How well do first-principles methods describe C7H16F3NO3S (P-1)?

### Volume
| source | value | notes |
|---|---|---|
| PET-OMAD-S+D3(BJ) (machine-learned potential) | 9.444 Å³/atom | calculated |
| HSE06+D3 | 9.393 Å³/atom | calculated |
| r²SCAN+rVV10 | 9.23 Å³/atom | calculated |
| rVV10 | 9.369 Å³/atom | calculated |
| measured | 10.01 Å³/atom | 173 K, diffraction |